DFT results

CsCl-type AgGd; DFT-PBE; maximum on-site magnetic moment 7.04 Bohr magnetons; saturation magnetisation μ_0M_s 0.00 T; magnitude of the spin polarization at the Fermi level 0.0 %; min(E_non-FM) − E_FM -23 meV per magnetic atom
Mn2CrF6 (C2/m); r2SCAN+U; maximum on-site magnetic moment 4.22 Bohr magnetons; saturation magnetisation μ_0M_s 0.61 T; min(E_non-FM) − E_FM -7.6 meV per magnetic atom
spinel Co3O4; r2SCAN+U+rVV10; maximum on-site magnetic moment 2.44 Bohr magnetons; saturation magnetisation μ_0M_s 0.00 T; min(E_non-FM) − E_FM -16 meV per magnetic atom [expt.: ordered moment 3.02 μB (normal spinel, for Co)]
Cs2FeVF6 (C2); r2SCAN+U; maximum on-site magnetic moment 3.41 Bohr magnetons; saturation magnetisation μ_0M_s 0.00 T; min(E_non-FM) − E_FM -52 meV per magnetic atom
CrTlCs2F6 (Fm-3m, cubic); DFT-r2SCAN (remark: the magnetic order is undecided); maximum on-site magnetic moment 2.41 Bohr magnetons; saturation magnetisation μ_0M_s 0.00 T; min(E_non-FM) − E_FM 0.0 meV per magnetic atom
Fe2IrSi (F-43m); DFT-r2SCAN; maximum on-site magnetic moment 3.02 Bohr magnetons; saturation magnetisation μ_0M_s 1.23 T; magnitude of the spin polarization at the Fermi level 2 %; min(E_non-FM) − E_FM 173 meV per magnetic atom
Mn3GaN (R-3m); DFT-PBE; maximum on-site magnetic moment 1.45 Bohr magnetons; saturation magnetisation μ_0M_s 0.00 T; magnitude of the spin polarization at the Fermi level 0.0 %; min(E_non-FM) − E_FM -28 meV per magnetic atom [expt.: Mn3GaN (cubic, Pm-3m): ordered moment 2.34 μB (for Mn, 4.2 K)]
NiSO4 (Cmcm, orthorhombic); r2SCAN+rVV10; maximum on-site magnetic moment 1.68 Bohr magnetons; saturation magnetisation μ_0M_s 0.00 T; min(E_non-FM) − E_FM -17 meV per magnetic atom [expt.: ordered moment 2.1 μB (CrVO4 type, for Ni, neutron diffraction)]
CrLaS3 (Pnma, orthorhombic); r2SCAN+rVV10; maximum on-site magnetic moment 2.71 Bohr magnetons; saturation magnetisation μ_0M_s 0.00 T; min(E_non-FM) − E_FM -10 meV per magnetic atom
UNa2F6 (C2/m, monoclinic); r2SCAN+U (remark: the magnetic order is undecided); maximum on-site magnetic moment 1.65 Bohr magnetons; saturation magnetisation μ_0M_s 0.11 T; min(E_non-FM) − E_FM 0.0 meV per magnetic atom
MoVO5 (P4/n, tetragonal); r2SCAN+rVV10; maximum on-site magnetic moment 0.62 Bohr magnetons; saturation magnetisation μ_0M_s 0.00 T; min(E_non-FM) − E_FM -20 meV per magnetic atom [expt.: ordered moment 0.41 μB (for V, 2 K, neutron powder diffraction)]
TlLa3As (P6_3/mmc, hexagonal); DFT-r2SCAN; maximum on-site magnetic moment 0.20 Bohr magnetons; saturation magnetisation μ_0M_s 0.06 T; magnitude of the spin polarization at the Fermi level 53 %; min(E_non-FM) − E_FM 4.5 meV per magnetic atom
Mn3Tl2F12 (R-3m, rhombohedral); r2SCAN+U (remark: the magnetic order is undecided); maximum on-site magnetic moment 4.11 Bohr magnetons; saturation magnetisation μ_0M_s 0.50 T; min(E_non-FM) − E_FM 0.0 meV per magnetic atom
Ga8FeLu2 (P4/mmm, tetragonal); DFT-r2SCAN; maximum on-site magnetic moment 1.95 Bohr magnetons; saturation magnetisation μ_0M_s 0.00 T; magnitude of the spin polarization at the Fermi level 0.0 %; min(E_non-FM) − E_FM -171 meV per magnetic atom
FeSmN2 (P4/mmm, tetragonal); DFT-r2SCAN (remark: 4f moments left out); maximum on-site magnetic moment 2.26 Bohr magnetons; saturation magnetisation μ_0M_s 0.00 T; magnitude of the spin polarization at the Fermi level 0.0 %; min(E_non-FM) − E_FM -183 meV per magnetic atom
Pr2NiFeO6 (P21/c); r2SCAN+U (remark: 4f moments left out); maximum on-site magnetic moment 3.74 Bohr magnetons; saturation magnetisation μ_0M_s 0.60 T; magnitude of the spin polarization at the Fermi level 100 %; min(E_non-FM) − E_FM 10 meV per magnetic atom
CoLi2O3 (Cmc2_1, orthorhombic); r2SCAN+U; maximum on-site magnetic moment 2.91 Bohr magnetons; saturation magnetisation μ_0M_s 0.00 T; min(E_non-FM) − E_FM -196 meV per magnetic atom
HgMg2Ce (P4/nmm, tetragonal); DFT-r2SCAN; maximum on-site magnetic moment 1.02 Bohr magnetons; magnitude of the spin polarization at the Fermi level 20 %
FeReO5 (P4/n); DFT-r2SCAN; maximum on-site magnetic moment 3.62 Bohr magnetons; saturation magnetisation μ_0M_s 0.00 T; min(E_non-FM) − E_FM -151 meV per magnetic atom
FeAg2IO6 (P2_1/c, monoclinic); DFT-r2SCAN; maximum on-site magnetic moment 3.86 Bohr magnetons; saturation magnetisation μ_0M_s 0.00 T; min(E_non-FM) − E_FM -48 meV per magnetic atom
Cu2PO4Cl (P2_1/c, monoclinic); DFT-r2SCAN (remark: the magnetic order is undecided); maximum on-site magnetic moment 0.65 Bohr magnetons; saturation magnetisation μ_0M_s 0.00 T; min(E_non-FM) − E_FM -10 meV per magnetic atom
VMoAs2 (P63/mmc); DFT-r2SCAN; maximum on-site magnetic moment 1.58 Bohr magnetons; saturation magnetisation μ_0M_s 0.00 T; magnitude of the spin polarization at the Fermi level 0.0 %; min(E_non-FM) − E_FM -115 meV per magnetic atom
Mn2NaAsTe (I4mm, tetragonal); r2SCAN+rVV10; maximum on-site magnetic moment 3.96 Bohr magnetons; saturation magnetisation μ_0M_s 0.00 T; min(E_non-FM) − E_FM -433.5 meV per magnetic atom
Ca2TiTcO6 (P21/c); r2SCAN+U; maximum on-site magnetic moment 1.60 Bohr magnetons; saturation magnetisation μ_0M_s 0.00 T; min(E_non-FM) − E_FM -55 meV per magnetic atom